Fe₉Ge (C2/m, monoclinic) was studied in r²SCAN, where its modulus of rigidity equals 82 GPa and its Young's modulus equals 212 GPa.

Within r²SCAN, ZrCd₇ (Fm3̄m, cubic) is found to have a net spin moment of 0.0 μB/atom.

Au₂BrCl₃ (P1̄, triclinic) was studied in r2SCAN+rVV10, where its mass density equals 6.25 g/cm^3, its signed distance to the hull of all other phases (positive above) equals 72 meV per atom and its cohesive energy equals 2.46 eV atom⁻¹.

When S (Pnnm) is measured, the volume is 26.05 Å³/atom (diffraction). cyclododecasulfur (sulphur) was studied in r2SCAN+rVV10, where its atomic volume equals 26 A^3/atom.

Within r2SCAN+U, Co₃MnO₈ (P6₃mc, hexagonal) is found to have a modulus of rigidity of 90 GPa and a Young's modulus of 228 GPa.

Within HSE06, Mg₂SnSiP₄ (I4̄, tetragonal) is found to have a theoretical energy band gap of 2.3 eV.

Within r²SCAN, the (0001) TaMn₃ surface (P3m1, trigonal) is found to have a surface formation energy of 2.3 J m-2.

Within r²SCAN, Ta₃Ga₂ (P4/mbm, tetragonal) is found to have a modulus of rigidity of 120 GPa and a Young's modulus of 300 GPa.

Within r²SCAN, Hf₆Fe₅Cu (Immm, orthorhombic) is found to have a largest atomic magnetic moment of 1.21 μ_B, a magnetisation μ0M of 0.00 T, a magnitude of the spin polarization at the Fermi level of 0.00 % and a min(E_non-FM) − EFM of -17 meV per magnetic atom.

Hf₄Ni₃As₈ (P4̄m2, tetragonal) was studied in r²SCAN, where its E_form equals -0.7 eV atom⁻¹.

Within r²SCAN, SrCaCuGe3 (Fmmm) is found to have a net spin moment of 0.0 μB/atom.

The (102̄) face of CaBO₂(OH) (P2₁/c, monoclinic) was studied in r²SCAN, where its surface formation energy equals 0.6 J m-2.